[r2SCAN meta-GGA] (001)-oriented ZrSi2-type HfGe₂ surface, 7.5-Å-thick slab: work function φ = 4.29 eV
[DFT (PBEsol)] (100)-oriented Sc₃Al₂N₅ surface (#12), 13.2-Å-thick slab: CBM depth below vacuum = 3.17 eV
[SCAN] Zr₂N₂ClBr (#160), sheet, 2-layer slab (remark: doubtful): CBM depth below vacuum = 4.59 eV
[DFT (PBE)] W2MoSi6 (C2/m), (100) surface, 5.9 Å film: nearest-neighbor distance averaged over all atoms = 2.435 Å, distance between the top and bottom atomic planes of the slab = 5.475 Å, shortest interatomic distance d_min = 2.334 Å
[DFT (PBEsol)] K₄IrO₄ (#87), point defect Irᵢ[0], 36-atom simulation cell, with respect to the elemental phases: formation enthalpy = 2.55 eV
[DFT (PBEsol)] Pd3AuSn2 (P-3m1), neutral Pd vacancy (14-fold site), 36-atom cell: density of states within about 0.4 eV of the Fermi energy = 0.372 states/eV per atom
[DFT-LDA] LiZnP (F-43m): average volume per atom = 14.8 Å3/atom [expt.: volume 16.08 Å³/atom (diffraction)]
[r2SCAN meta-GGA] (001)-oriented B20 MnSi surface, 11.2-Å-thick slab (remark: doubtful): work function φ = 4.43 eV
[PET-OMat-S (machine-learned potential)] Sr₂ZrMnO₆ (#123): average volume per atom = 13.3 Å3/atom
[DFT (PBEsol)] (100)-oriented theta-Al₂O₃ surface, 5.8-Å-thick slab: nearest-neighbor distance averaged over all atoms = 1.796 Å, distance between the top and bottom atomic planes of the slab = 3.925 Å, shortest interatomic distance d_min = 1.778 Å
[DFT (PBEsol)] (010)-oriented BaNCSCl surface (#11), 4.6-Å-thick slab: VBM depth below vacuum = 6.48 eV
[optB88-vdW] Nb₄WCN₄ (#156), point defect S_C, substitution level 1/4 (remark: doubtful: it includes the strain energy of another functional's geometry): substitutional energy = -0.14 eV
[HSE06@PBE] defect chalcopyrite ZnGa₂S₄: calculated largest energy gap near the Fermi level = 3.266 eV, calculated ε(lowest unoccupied) − ε(highest occupied) = 3.266 eV
[DFT (PBE)] orthorhombic Bi2Se3 (Pnma), (100) surface, 5.8 Å film: γ_surf = 0.05 J/m2
[r2SCAN meta-GGA] hexagonal close-packed Ti, point defect Zr_Ti, substitution level 1/36: substitutional energy = 0.24 eV
[DFT (PBEsol)] Zn₆S₄SeTe (#156), point defect Al_Zn (site 5 of 6), 4.17% Al-doped: a-axis length = 3.918 Å, c = 19.11 Å, mean dopant–neighbour distance over the 4 closest atoms = 2.349 Å, per-atom volume change ΔV/V0 = 0.643 %